First-principles data

Compound & Space group & Case & Functional & Result & observed \\
\hline
Rb2S3 & Cmc21 & +1% biaxial strain in the (100) plane, other dimensions held & GLLB-SC & hole effective mass (harmonic mean over directions) 4.860 m_0 & - \\
NiO & - & sheet, on the lattice of CuO & HSE & calculated band gap 0.0 eV & - \\
HfTi7Si8 & Pm, no. 6 & -0.5% uniaxial strain along [010] & MACE-MPA-0 (machine-learned potential) & total energy per atom referenced to zero strain 0.226 meV per atom; uniaxial tensile stress (negative in compression) -0.947 GPa & - \\
zirconium triselenide & P2_1/m, no. 11 & +1.5% uniaxial strain along [100] & rev-vdW-DF2 & mean atomic volume 24 Å3/atom & unstrained ZrSe3 (P21/m): volume 23.89 Å³/atom (diffraction) \\
LaYTi2O6 & P4/mmm, no. 123 & at 3 GPa & LDA & DOS within ~0.2 eV of E_F 0.357 states/eV per atom & - \\
InAl3Sb4 & Pmm2, no. 25 & on the lattice of GaAl3Sb4 & GGA-PBEsol & DOS within ~0.2 eV of E_F 0.620 states/eV per atom & - \\
IGZO & R3m, no. 160 & -1.6% biaxial strain in the (0001) plane & PET-OMat-S+D3(BJ) (machine-learned potential) & mean atomic volume 12 Å3/atom & - \\
RuMo2 & I4/mmm, no. 139 & - & GGA-PBEsol & volumetric mass density 10.96 g/cm^3; average nearest-neighbor distance 2.701 Å; a 2.718 Å; unit cell dimension c 12.01 Å; Ru-site bond length averaged over the 8 nearest neighbours 2.701 Å & - \\
YPb3 & Pm-3m & - & GGA-PBE & volumetric mass density 10.04 g/cm^3; average nearest-neighbor distance 3.464 Å; a 4.899 Å; Pb-site bond length averaged over the 12 nearest neighbours 3.464 Å & a = 4.823 Å (diffraction) \\
Ga2SeS & P21/m & - & PET-OMAD-S+D3(BJ) (machine-learned potential) & lowest q = 0 optical phonon frequency ν_opt (minus sign if imaginary) 47.76 1/cm & - \\
Gd2Ge3N4O3 & P-42_1m, no. 113 & - & PBE+U & a 7.959 Å; unit cell dimension c 5.172 Å & - \\
Sc2InGaS6 & R3 & - & vdW-DF-cx & bulk modulus B 84 GPa & - \\